{"compound": "SnC2O4", "space_group": "C2/c, No. 15", "system": "P_C, site fraction 1/12", "method": "HSE06", "remark": "doubtful", "computed maximum gap around the Fermi energy [eV]": 1.586}
{"compound": "SnGe4Se3Te2", "space_group": "Cm, No. 8", "system": "Sn_Te (q = 0) (3-fold site), supercell size: 30 atoms", "method": "HSE06", "computed maximum gap around the Fermi energy [eV]": 0.351, "computed HOMO-LUMO gap [eV]": 0.000}
{"compound": "ramsdellite TiO2", "space_group": "Pnma", "system": "Y substituting for Ti, 1 in 8", "method": "optPBE-vdW", "remark": "doubtful", "computed maximum gap around the Fermi energy [eV]": 1.982, "measured": "undoped TiO2 (phase not stated): band gap = 3.0 eV (298 K)"}
{"compound": "lanthanum scandium iron oxide LaScFe2O6", "space_group": "R3, No. 146", "system": "V_La (q = 0), supercell size: 40 atoms", "method": "HSE06", "computed maximum gap around the Fermi energy [eV]": 1.231, "computed HOMO-LUMO gap [eV]": 0.000, "cell spin magnetic moment [μ_B]": 37, "largest local spin magnetic moment μ_spin [μ_B]": 4.211}
{"compound": "zirconium molybdenum oxide ZrMo2O8", "space_group": "C2/c, No. 15", "system": "Ta_Mo, site fraction 1/8", "method": "r²SCAN+rVV10", "computed maximum gap around the Fermi energy [eV]": 2.077, "computed HOMO-LUMO gap [eV]": 1.070}
{"compound": "wurtzite ZnTe", "system": "Pd_Zn, site fraction 1/18", "method": "HSE06", "computed maximum gap around the Fermi energy [eV]": 1.602, "computed HOMO-LUMO gap [eV]": 0.000, "measured": "ZnTe (P63mc): band gap = 2.3 eV (nanostructure, micro-photoluminescence of single nanowires at room temperature)"}
{"compound": "CaWO4", "space_group": "I41/a", "system": "Mn substituting for Ca, 25% Mn", "method": "DD-PBE0", "computed maximum gap around the Fermi energy [eV]": 6.469, "computed HOMO-LUMO gap [eV]": 6.469, "cell spin magnetic moment [μ_B]": 5, "largest local spin magnetic moment μ_spin [μ_B]": 4.633}
{"compound": "RbHS", "space_group": "Cmcm, No. 63", "system": "V_Rb (q = 0), supercell size: 24 atoms", "method": "PBEsol", "remark": "doubtful: the moment doesn't fit the electron count, so bands are partly filled on this k-mesh", "computed maximum gap around the Fermi energy [eV]": 3.034, "computed HOMO-LUMO gap [eV]": 0.000}
{"compound": "potassium niobium oxide KNbO3", "space_group": "Amm2, No. 38", "system": "Si_O (6-fold site), site fraction 1/18", "method": "AK13", "remark": "doubtful", "computed maximum gap around the Fermi energy [eV]": 1.357}
{"compound": "Be2STe", "space_group": "I-42d", "method": "DD-RSH-CAM", "computed maximum gap around the Fermi energy [eV]": 3.252, "computed HOMO-LUMO gap [eV]": 3.252}
{"compound": "Cd2HgSeTe2", "space_group": "Cm, No. 8", "system": "V_Te (q = 0) (next to 2 Cd and 2 Hg), supercell size: 36 atoms", "method": "HSE06", "computed maximum gap around the Fermi energy [eV]": 1.390, "computed HOMO-LUMO gap [eV]": 1.390}
{"compound": "Sr7H12Br2", "space_group": "P-6", "system": "neutral H vacancy (14-fold site), 63-atom cell", "method": "PBEsol", "computed maximum gap around the Fermi energy [eV]": 2.104, "computed HOMO-LUMO gap [eV]": 0.940}
{"compound": "Pb6Sn2Se2AsTe5", "space_group": "R3m, No. 160", "system": "middle dopant pair", "method": "HSE06", "computed maximum gap around the Fermi energy [eV]": 0.535, "computed HOMO-LUMO gap [eV]": 0.000}
{"compound": "Ba2VPO7", "space_group": "Cm, No. 8", "method": "evGW0@r²SCAN", "computed maximum gap around the Fermi energy [eV]": 7.089, "computed HOMO-LUMO gap [eV]": 7.089}
{"compound": "orthorhombic CdP2", "method": "HSEsol", "computed maximum gap around the Fermi energy [eV]": 2.043, "computed HOMO-LUMO gap [eV]": 2.043, "measured": "CdP2 (P43212): band gap = 2.06 eV (single crystal, 300 K)"}
{"compound": "ilmenite-type ZnTiO3", "system": "Se_Zn, site fraction 1/8", "method": "r²SCAN", "computed maximum gap around the Fermi energy [eV]": 1.619, "computed HOMO-LUMO gap [eV]": 1.534, "measured": "undoped ZnTiO3 (R-3): band gap = 3.1 eV"}